Simulation summary

* Al$_2$Co$_2$SiGe [P4/nmm], periodic 2/2 multilayer: SOGGA11 cell volume per atom 14.3 Å3/atom
* IrAgBa$_2$S$_4$ [Amm2], periodic 2/2 multilayer: hybrid DFT (HSE06) cell volume per atom 25.9 Å3/atom
* PtPdZrGe$_2$ [I$\bar{4}$m2]: DFT (r2SCAN) cell volume per atom 17.1 Å3/atom
* GaAlNi$_2$Pd$_2$Pt$_2$ [Pmmm], periodic 2/2 multilayer: hybrid DFT (HSE06) (remark: doubtful: the cell isn't fully relaxed) cell volume per atom 13.9 Å3/atom
* Mo$_2$Nb$_2$C$_3$ [R$\bar{3}$m], periodic 2/2 multilayer: hybrid DFT (HSE06) cell volume per atom 11.8 Å3/atom
* MoFeIr2 [P4/mmm]: DFT (PBEsol) cell volume per atom 13.3 Å3/atom
* GeBiSe [C2/m]: rev-vdW-DF2 cell volume per atom 29.7 Å3/atom
* HgHf$_2$N [P6$_3$/mmc]: r²SCAN+SOC cell volume per atom 16.5 Å3/atom
* AuPd$_3$NiFe [Pmma], periodic 2/2 multilayer: EAM (force field) cell volume per atom 14.1 Å3/atom
* LaFeGe [P4/nmm]: DFT (PBEsol) cell volume per atom 19.8 Å3/atom
* Cu$_2$CaO$_3$ [Pmmn]: DFT (r2SCAN) cell volume per atom 12.2 Å3/atom
* NbSe$_2$ [R$\bar{3}$m]: r²SCAN+D3(BJ) cell volume per atom 22.1 Å3/atom; vs measured: NbSe2 (P-6m2): volume 22.24 Å³/atom (diffraction)